DFT results

compound & space group & case & theory & remark & result & lab value \\
\hline
Al2B5N7 & No. 160 & - & DD-RSH-CAM & - & calculated widest gap near the Fermi level 5.206 eV; calculated gap between filled and empty levels 5.206 eV & - \\
Li2MnSiO4 & No. 31 & - & AM05 & - & calculated widest gap near the Fermi level 2.056 eV; calculated gap between filled and empty levels 2.056 eV & - \\
Sc2In2GaN5 & No. 166 & Ga_Sc⁰, 30-atom cell & HSE06 & - & calculated widest gap near the Fermi level 2.701 eV; calculated gap between filled and empty levels 2.701 eV & - \\
CsSrF3 & R-3c & - & r2SCAN & - & calculated widest gap near the Fermi level 7.265 eV; calculated gap between filled and empty levels 7.265 eV & - \\
tetragonal SrTiO3 & No. 140 & - & ωB97X & - & calculated widest gap near the Fermi level 8.297 eV; calculated gap between filled and empty levels 8.297 eV & band gap 3.2 eV (single crystal, 4.2 K, spectroscopic ellipsometry) \\
beta-SeO2 & No. 26 & Ir_Se (site 2 of 2), 1 in 8 & mBJ & - & calculated widest gap near the Fermi level 2.248 eV; calculated gap between filled and empty levels 2.248 eV & - \\
Pb4SSeTe2 & No. 10 & V_Pb⁰ (next to 1 S, 2 Se and 3 Te), 32-atom cell & r2SCAN & - & calculated widest gap near the Fermi level 1.008 eV; calculated gap between filled and empty levels 0.000 eV & - \\
MgHgZnS3 & No. 5 & Sb_Hg, 1 in 5 & GW (G0W0 from r2SCAN) & doubtful & calculated widest gap near the Fermi level 1.150 eV & - \\
BeSb2 & No. 15 & As_Sb (site 2 of 5), 1 in 32 & HSE06 & - & calculated widest gap near the Fermi level 0.685 eV; calculated gap between filled and empty levels 0.685 eV & - \\
InAl9Sb10 & P1 & - & r2SCAN+D4 & - & calculated widest gap near the Fermi level 1.392 eV; calculated gap between filled and empty levels 1.392 eV & - \\
CdHg2ZnTe4 & No. 115 & - & HSE06 & - & calculated widest gap near the Fermi level 0.760 eV; calculated gap between filled and empty levels 0.760 eV & - \\
InAl2BP4 & Amm2 & Ge substituting for B, 1 in 4 & HSE06 & - & calculated widest gap near the Fermi level 0.652 eV; calculated gap between filled and empty levels 0.000 eV & - \\
AgNi2AsO6 & No. 146 & As_i⁰, 40-atom cell & r2SCAN & doubtful: a label or description may not fit the structure that was computed & calculated widest gap near the Fermi level 0.511 eV; calculated gap between filled and empty levels 0.238 eV & - \\
CuTi2O5 & No. 15 & - & HISS & - & calculated widest gap near the Fermi level 4.486 eV; calculated gap between filled and empty levels 4.486 eV; largest spin moment on one atom 0.801 μB & - \\
Sr2CaPbSe4 & No. 10 & Bi_Pb, 1 in 4 & LDA & - & calculated widest gap near the Fermi level 1.896 eV; calculated gap between filled and empty levels 0.000 eV & - \\
GeAl2O4 & No. 40 & Cd_Al, 1 in 12 & PBE0 & doubtful & calculated widest gap near the Fermi level 2.814 eV & - \\